Ag2CuSn (Pmm2, orthorhombic) (+1% strain along the [001] axis, no transverse cell relaxation) was studied in GGA-PBEsol, where its mean density of states in a window of roughly ±0.2 eV centred on E_F equals 0.274 states/eV per atom, its E(ε) − E(0) equals 0.650 meV/atom and its uniaxial stress (+ tensile, − compressive) equals 1.303 GPa.
Within vdW-DF-cx, NbReSe4 (P-6m2, hexagonal) is found to have a mean density of states in a window of roughly ±0.2 eV centred on E_F of 0.735 states/eV per atom.
Within r²SCAN, Cr3MnTe4 (P2/m, monoclinic) is found to have a mean density of states in a window of roughly ±0.2 eV centred on E_F of 0.495 states/eV per atom, a spin polarisation near the Fermi level of 36.46 % and a largest local spin magnetic moment μ_spin of 4.073 μB.
In experiments on Fe2P (P-62m), the ordered moment is 1.7 μB (single crystal, for Fe, 77 K, polarized neutron diffraction at liquid-nitrogen temperature). Within GGA-PBEsol, Fe2P (P-62m, hexagonal) (ferromagnetic configuration) is found to have a mean density of states in a window of roughly ±0.2 eV centred on E_F of 1.138 states/eV per atom, a spin polarisation near the Fermi level of -43.26 % and a largest local spin magnetic moment μ_spin of 2.063 μB.